lanthanum iridium silicide LaIrSi (space group No. 198), under 0.5 GPa; revTPSS; theoretical E$_{gap}$: 0.0 eV; vs measured: LaIrSi (P213) at ambient pressure: band gap 0 eV (a metal, no gap)
intermetallic Co$_{2}$PtMn (space group No. 47); SOGGA (remark: not the ground state); theoretical E$_{gap}$: 0.0 eV
uranium antimonide (space group No. 194), initialized in the NiAs-type phase; MS0; theoretical E$_{gap}$: 0.0 eV; vs measured: USb (NaCl type, Fm-3m): band gap 0 eV (metallic, no gap)
titanium zirconium molybdenum sulfide Ti$_{2}$ZrMoS$_{8}$ (space group No. 10), uniaxial [100] strain of -1.5%; HSE12; theoretical E$_{gap}$: 0.0 eV
Nb$_{7}$C$_{2}$N$_{5}$ (space group No. 71), under biaxial strain of +2% in the (010) plane, other dimensions fixed; SCAN+rVV10; theoretical E$_{gap}$: 0.0 eV
intermetallic ZnSnBi$_{2}$ (space group No. 59), uniaxial [001] strain of +1%; HSE06; theoretical E$_{gap}$: 0.0 eV
ordered In$_{0.4}$Ga$_{0.6}$As$_{0.8}$Sb$_{0.2}$ (space group No. 119), uniaxial [100] strain of +1%; r2SCAN (remark: doubtful: the gap is so narrow that the bands may be crossed or inverted); theoretical E$_{gap}$: 0.0 eV
intermetallic Ag$_{3}$AuIn$_{8}$ (space group No. 98); PBEsol; theoretical E$_{gap}$: 0.0 eV
TiSnS$_{2}$Se$_{2}$ (space group No. 8), uniaxial [010] strain of -2.4%; HSE06+D3(BJ); theoretical E$_{gap}$: 0.0 eV
C$_{5}$H$_{6}$N$_{2}$O$_{4}$ (space group No. 2); DD-RSH-CAM; theoretical E$_{gap}$: 7.6 eV
HfTiO4 (space group P-421m), -0.5% biaxial strain in the (001) plane; HSE06; theoretical E$_{gap}$: 3.9 eV; vs measured: HfTiO4 (orthorhombic, Pbcn): optical gap 3.42 eV (film, annealed, indirect allowed transition, XPS Hf:Ti 0.38:0.62, optical absorption)
Sc$_{6}$GeTe$_{4}$S (space group No. 12); HSE06; theoretical E$_{gap}$: 0.0 eV
Hf2Zr6ON (space group Fm-3m), -1% uniaxial strain along [110]; r2SCAN; theoretical E$_{gap}$: 0.0 eV
La2PbSnO6 (space group R3); HSE06; theoretical E$_{gap}$: 3.8 eV
ordered W$_{0.25}$Mo$_{0.75}$P$_{1.5}$Sb$_{0.5}$ (space group No. 8); HSE06; theoretical E$_{gap}$: 0.0 eV
aluminum gold boride AlAuB$_{4}$ (space group No. 191), under 12 GPa; HSE12s; theoretical E$_{gap}$: 0.0 eV